Calculated properties

AgAu2N (P4/mmm) (+0.5% biaxial strain in the (001) plane) was studied in PET-OMat-S (machine-learned potential) (remark: without LO-TO splitting), where its highest zone-center phonon equals 456 cm-1.
Ge3As4 (I-43d) (+0.8% biaxial strain in the (001) plane) was studied in DFT (r2SCAN) (remark: without LO-TO splitting), where its highest zone-center phonon equals 266 cm-1.
rubidium hexafluorotitanate (Rb2TiF6) (P-3m1) (on the lattice of Rb2HfF6) was studied in DFT-PBE (remark: without LO-TO splitting), where its highest zone-center phonon equals 556 cm-1.
Within DFT (r2SCAN), hcp manganese (P63/mmc) (remark: without LO-TO splitting) is found to have a highest zone-center phonon of 125 cm-1.
Within DFT-PBE, lanthanum copper oxyselenide (LaCuOSe) (P4/nmm) (-1% biaxial strain in the (001) plane) (remark: without LO-TO splitting) is found to have a highest zone-center phonon of 433 cm-1.
Li2AuSn (F-43m) (at 5 GPa) was studied in PET-OMAD-S (machine-learned potential) (remark: without LO-TO splitting), where its highest zone-center phonon equals 378 cm-1.
Within r2SCAN+D3(BJ), 2H-copper indium oxide (+1.2% biaxial strain in the (0001) plane) (remark: without LO-TO splitting) is found to have a highest zone-center phonon of 730 cm-1. Measurements on unstrained CuInO2 (3-layer polytype, R-3m) find a highest zone-centre phonon of 678 cm⁻¹ (powder, Raman).
Within Tersoff (force field), ordered Ge0.625Si0.375 (P3m1) (-1.6% uniaxial strain along [11-20]) (remark: without LO-TO splitting) is found to have a highest zone-center phonon of 508 cm-1.